Computed values

Fe4Co3Pt (space group R-3m)
functional: r2SCAN
volume: 12.2 Å³/atom

In31NbSe32 (space group R3m)
functional: r²SCAN+rVV10
volume: 29.1 Å³/atom

Sr3SnSe2S2 (space group Cm)
functional: r²SCAN+rVV10
volume: 28.8 Å³/atom

Ti12Pt2Au4C9 (space group P-3m1)
functional: r2SCAN
volume: 12.5 Å³/atom

Rb2Ra2Mn3TeO12 (space group P-3m1)
functional: r²SCAN+U
volume: 15.3 Å³/atom

MgZn2BeTe4 (space group I-42m)
functional: r²SCAN+rVV10
volume: 27.8 Å³/atom

Hf3Zr3Os4Hg3 (space group I4mm)
functional: r2SCAN
volume: 18.9 Å³/atom

lanthanum arsenate (space group I4_1/amd)
functional: r2SCAN
volume: 15.0 Å³/atom

Rb2Mo3Tc3Sb3Se3 (space group Pm), NSP calculation
functional: r²SCAN+rVV10
volume: 25.4 Å³/atom

Li4HgCdSn2S8 (space group P-4)
functional: r²SCAN+rVV10
volume: 22.5 Å³/atom

Ta2CSeS (space group P63mc)
functional: r²SCAN+rVV10
volume: 16.4 Å³/atom

Mn4BSb2 (space group I4/mcm)
functional: r2SCAN
volume: 15.7 Å³/atom

Mn3Fe9Si4 (space group Amm2)
functional: r2SCAN
volume: 11.7 Å³/atom

BeCrV5B7As2O32 (space group P2)
functional: r²SCAN+rVV10
volume: 12.6 Å³/atom

Zr18Sn6Si3O (space group Amm2), no spin
functional: r2SCAN
volume: 21.4 Å³/atom

Cs8(NO2)(N3)7 (space group P4_2cm)
functional: r2SCAN
volume: 21.6 Å³/atom

NiSc2S3 (space group C2/c)
functional: r2SCAN
volume: 18.7 Å³/atom

Cu7S4 (space group P1)
functional: r2SCAN
volume: 15.6 Å³/atom
observed: Cu7S4 (Pnma): volume 15.48 Å³/atom (diffraction)

VPt (space group P4/mmm)
functional: r2SCAN
volume: 14.2 Å³/atom
observed: volume 14.08 Å³/atom (diffraction)

osmium trichloride (space group P6_3/mcm)
functional: r²SCAN+rVV10
volume: 22.4 Å³/atom

PbLa3Mo6O24 (space group P1)
functional: r²SCANh
volume: 15.0 Å³/atom

Li2CdZnGeO5 (space group P2_1)
functional: SCAN
volume: 11.7 Å³/atom

Na6Ag4Mg5Si5O20 (space group I-4)
functional: r²SCAN+rVV10
volume: 12.5 Å³/atom

LiSbTeO6 (space group R3)
functional: r2SCAN
volume: 11.0 Å³/atom